## MnPd (space group Pm-3m)
DFT-LDA results
formation energy from the elements: -0.1 eV per atom

## KTaO3 (space group Pm-3m), on the r2SCAN structure
r2SCAN0 results
calculated minimum direct energy gap: 5.29 eV
observed: smallest direct gap = 4.15 eV (295 K, spectroscopic ellipsometry)

## perovskite erbium orthoferrite
RPBE results
average volume per atom: 12 Å³ per atom
observed: volume = 11.15 Å³/atom (diffraction)

## La$_{10}$OSe$_{14}$ (space group I4$_1$/acd), after r2SCAN+rVV10 structural relaxation
G0W0@r2SCAN results
calculated VBM–CBM gap: 2.8 eV

## monoclinic zirconia
MS2 results
elastic constant C$_{33}$: 235 GPa
elastic constant C$_{44}$: 83.2 GPa
elastic constant C$_{66}$: 128 GPa

## ErAu$_2$ (space group I4/mmm)
optB88-vdW results
length of lattice vector a: 3.708 angstrom
unit cell dimension c: 8.992 angstrom
observed: a = 3.662, c = 8.92 Å (MoSi2 type)

## C14 ScFe$_2$
BEEF-vdW, with its ensemble's spread results
formation energy from the elements: -0.2 eV per atom

## PbFe12O19 (space group P63/mmc), on the r2SCAN+U structure
r2SCAN+U with independent particles and HSE06's gap, where absorption reaches 1 per μm results
remark: by direct transitions alone, 0.32 eV above the indirect gap
calculated optical gap: 3.10 eV
observed: band gap = 2.3 eV (n-type electrode)

## tistarite (titanium(III) oxide)
vdW-DF-cx results
K$_0$: 229 GPa
observed: bulk modulus = 206 GPa (powder, synchrotron X-ray diffraction in a diamond anvil cell)

## Cs$_2$HgSe$_2$ (space group Pbam)
rev-vdW-DF2 results
length of lattice vector a: 8.257 angstrom
unit-cell parameter b: 10.295 angstrom
unit cell dimension c: 4.755 angstrom
observed: a = 8.185, b = 10.33, c = 4.711 Å (100 K, diffraction, on the paper's own axes)

## geikielite (magnesium titanate) (space group R$\bar{3}$)
GGA-PBEsol results
remark: without LO-TO splitting
ω$_{max}$(Γ): 702 cm⁻¹
observed: highest zone-centre phonon = 714 cm⁻¹ (powder, 293 K, Raman spectroscopy)

## Na$_2$ZnSn$_2$S$_6$ (space group Fdd2)
PBE0 results
calculated VBM–CBM gap: 3.6 eV
observed: band gap = 2.71 eV (orthorhombic)

## K$_4$Si$_{23}$ (space group Pm$\bar{3}$n)
SCAN results
average volume per atom: 20 Å³ per atom
observed: volume = 20.24 Å³/atom (diffraction)

## orthorhombic GeS (space group Pnma)
r²SCAN results
length of lattice vector a: 10.827 angstrom
unit-cell parameter b: 3.596 angstrom
unit cell dimension c: 4.552 angstrom
observed: a = 10.47, b = 3.64, c = 4.3 Å (295 K, on the paper's own axes)

## chalcopyrite copper gallium diselenide
LAK results
K$_0$: 64 GPa
observed: bulk modulus = 71 GPa (chalcopyrite)

## NaI (space group Fm-3m)
GGA-PBE results
K$_0$: 15 GPa
observed: bulk modulus = 14.7 GPa (static compression)

## YVO$_4$ (yttrium orthovanadate) (space group I4$_1$/amd)
B3LYP results
remark: without LO-TO splitting
ω$_{max}$(Γ): 914 cm⁻¹
observed: highest zone-centre phonon = 891 cm⁻¹ (powder, FT-Raman)

## TlCl (thallium chloride) (space group Pm$\bar{3}$m)
HSE results
highest Γ-point phonon frequency including LO-TO splitting: 155 cm⁻¹
ω$_{LO}$(Γ): 155 cm⁻¹
observed: zone-centre LO phonon = 158 cm⁻¹ (infrared reflectivity oscillator fit)

## CsGdHgSe3 (space group Cmcm)
r2SCAN+D3 results
average volume per atom: 31 Å³ per atom
observed: volume = 31.44 Å³/atom (153 K, diffraction)

## Yb$_2$CdS$_4$ thiospinel
BEEF-vdW results
formation energy from the elements: -1.4 eV per atom

## A15 Nb$_3$Au
PBE+D3 results
site-resolved spin magnetic moment of Nb: 0.00 Bohr magnetons

## Cs2Hg3S4 (space group Ibam)
r2SCANh results
length of lattice vector a: 6.321 angstrom
unit-cell parameter b: 11.760 angstrom
unit cell dimension c: 14.540 angstrom
observed: a = 6.278, b = 11.601, c = 14.431 Å (293 K, diffraction, on the paper's own axes)

## Ba2BiInSe5 (space group Cmc21)
r2SCAN+D4 results
average volume per atom: 31 Å³ per atom
observed: volume = 30.29 Å³/atom (293 K, diffraction)

## skutterudite LaOs$_4$Sb$_{12}$
HSE06+D3 results
magnetic moment: 0.0 μ_B/atom

## gamma titanium aluminide
optB86b-vdW results
formation energy from the elements: -0.4 eV per atom
observed: formation enthalpy = -72.7 kJ/mol, or -0.377 eV per atom

## CsYZnSe$_3$ (space group Cmcm)
MS2 results
average volume per atom: 30 Å³ per atom
observed: volume = 29.82 Å³/atom (153 K, diffraction)

## Na2CdSnS4 (space group C2)
r²SCAN results
formation energy from the elements: -1.0 eV per atom

## alpha-cesium chloride (space group Pm$\bar{3}$m)
PET-MAD, harmonic, on a structure that the potential relaxed and DFT didn't results
ω$_{TO}$(Γ): 94.7 cm⁻¹
observed: zone-centre TO phonon = 100.9 cm⁻¹

## C15 ZrCo$_2$
BEEF-vdW results
site-resolved spin magnetic moment of Zr: 0.23 Bohr magnetons
site-resolved spin magnetic moment of Co: 0.79 Bohr magnetons

## antifluorite lithium telluride (space group Fm$\bar{3}$m)
revPBE+D3 results
average volume per atom: 21 Å³ per atom
observed: volume = 22.93 Å³/atom (diffraction)

## pyrite-type manganese ditelluride
vdW-DF-cx results
remark: in its own antiferromagnetic order
magnetic moment: 0.0 μ_B/atom

## AlB2-type magnesium diboride
r2SCAN0 results
remark: the same as without the splitting, since it is a metal in r²SCAN0
highest Γ-point phonon frequency including LO-TO splitting: 757 cm⁻¹